Calculated properties

According to HSE, GaAl2PAs2 [Imm2] has a calculated minimum direct energy gap of 2.464 eV. According to r²SCAN, In2GaAl3N6 (indium gallium aluminum nitride) [#156] has an E_form of -0.85 eV per atom. According to HSE, Hf3NbCN3 [#47] (with the lattice vectors of Hf3ZrCN3) has a N(E) within ~0.2 eV of EF of 0.251 states/eV per atom. According to PET-OMat-S (machine-learned potential), delafossite AgInO2 [R-3m] (+1.2% uniaxial strain along [1-100]) has a V/N of 15.5 Å3/atom. As measured, unstrained AgInO2 (R-3m) has a volume of 14.63 Å³/atom (diffraction). According to PET-OMat-S (machine-learned potential), MoW3 intermetallic [#71] ((010)-plane biaxial strain: +2%) has an E_strain of 18.29 meV atom⁻¹ and a mean in-plane normal stress in the tension-positive convention of 8.864 GPa. According to PBEsol+U, MgZnSn2As4 (magnesium zinc tin arsenide) [#7] (remark: doubtful: the gap is so narrow that the bands may be inverted) has an electron band mass of 0.03 m₀. At the HSEsol level, Ca2H2BrI [#99] shows an electron band mass of 0.54 m₀. According to EAM (force field), Ta2MoNi intermetallic [#123] has a V/N of 15.5 Å3/atom. According to SevenNet-0 (machine-learned potential), ZnCdTi4O10 (zinc cadmium titanium oxide) [#38] has a compression modulus of 82 GPa. At the MACE-MPA-0 (machine-learned potential) level, MnNiIrSn intermetallic [#47] shows a wavenumber of the lowest-lying optical phonon at the Brillouin zone centre (negative if imaginary) of 106.3 cm-1. According to r2SCAN-L, HfZrCN [Pmm2] has a V/N of 12.3 Å3/atom. According to vdW-DF2, Na2CdOTe [#123] has a reflectivity at 589 nm of 27.56 %, a RI at 589 nm of 2.872, a k at 589 nm of 0.932, a RI at 193 nm of 1.504 and a k at 193 nm of 1.311. At the GGA-PBEsol level, CsAgSiC [#40] (remark: doubtful) shows a reciprocal of the direction-averaged inverse hole effective mass of 2.881 m₀. At the GGA-PBEsol level, Sr4S3Se [#221] shows a static dielectric constant of 11.8. At the PET-MAD-S 1.6 (machine-learned potential) level, KCdI2Br [#123] shows a compression modulus of 23 GPa. At the r2SCAN+rVV10 level, xenotime YPO4 [I41/amd] shows a calculated minimum direct energy gap of 6.816 eV. In experiments on YPO4 (I41/amd), the optical gap is 8.55 eV (powder, 7 K, exciton peak in VUV luminescence excitation spectrum). According to HSE12s, hexagonal Pd2Ge has a V/N of 14.8 Å3/atom. According to HSE, MgZn2SSe2 [#156] has a calculated E_gap of 0.77 eV. At the GGA-PBEsol level, BeMg3Te4 (beryllium magnesium telluride) [#121] shows a reciprocal of the direction-averaged inverse hole effective mass of 0.378 m₀, a shear modulus (VRH average) of 15.62 GPa, an aggregate Young's modulus Y (VRH) of 41.61 GPa, an elastic stiffness c11 of 55.12 GPa and an elastic stiffness c12 of 34.40 GPa. At the PET-MAD-S 1.6 (machine-learned potential) level, Al2AsSb [I-42d] (-1.2% biaxial strain in the (001) plane) shows a V/N of 25.7 Å3/atom. At the GGA-PBEsol level, Ga6AlAsSb6 [#44] shows a shear modulus (VRH average) of 32.35 GPa, an aggregate Young's modulus Y (VRH) of 80.92 GPa, a νH of 0.251, an empirically estimated Vickers hardness of 4.885 GPa and a longitudinal wave speed cL in a polycrystal of 4.260 km/s. At the r²SCAN level, Fe2CoIr6 intermetallic [#162] ((0001)-plane biaxial strain: +4.5%) shows a N(E) within ~0.2 eV of EF of 0.887 states/eV per atom, a spin polarization P close to the Fermi level of -4.04 %, a maximum local spin moment of 3.244 Bohr magnetons, an E_strain of 95.72 meV atom⁻¹ and a mean in-plane normal stress in the tension-positive convention of 22.40 GPa. According to r²SCAN, GaB2NP2 [P3m1] has a transverse elastic wave velocity in the polycrystal of 5.982 km/s and a Debye temperature derived from elastic moduli of 862.0 K. According to MACE-MPA-0 (machine-learned potential), LaZrSbO6 [P312] has a shear modulus (VRH average) of 51.31 GPa, an aggregate Young's modulus Y (VRH) of 134.7 GPa, an elastic stiffness c11 of 227.2 GPa, an elastic stiffness c12 of 107.5 GPa, an elastic stiffness c13 of 79.27 GPa and an elastic stiffness c33 of 139.8 GPa. At the PBEsol+DMFT level, Ti3Cu4 intermetallic [#139] shows a largest screened d-shell local moment in the paramagnetic phase of 0.373 Bohr magnetons, a largest instantaneous d-shell magnetic moment of 1.698 Bohr magnetons and a quasiparticle mass renormalization of 1.332. At the PBEsol+DMFT level, Mo3TeS8 [#166] shows a largest screened d-shell local moment in the paramagnetic phase of 0.966 Bohr magnetons, a largest instantaneous d-shell magnetic moment of 2.019 Bohr magnetons and a quasiparticle mass renormalization of 2.132. According to r²SCAN, ScAl5N6 [P-4m2] (remark: without LO-TO splitting) has a highest Γ-point phonon frequency of 856 cm-1. According to HSE, La2ScAg intermetallic [#99] has an E_form of -0.08 eV per atom. At the r²SCAN level, PdPtGeSi [#26] (with the lattice vectors of CoPtGeSi) shows a room-temperature resistivity of 14.1 μΩ-cm. According to SevenNet-0 (machine-learned potential), KNaZr2O6 [Cm] has an ω_max(Γ) of the simulation cell of 844.9 cm-1. According to PET-OMAD-S (machine-learned potential), SrSnSe2 (strontium tin selenide) [#8] has a V/N of 28.4 Å3/atom. At the r²SCAN level, PtGe2 [Pnnm] shows a room-temperature resistivity of 28.0 μΩ-cm. As measured, it has a resistivity of 28.2 μΩ cm.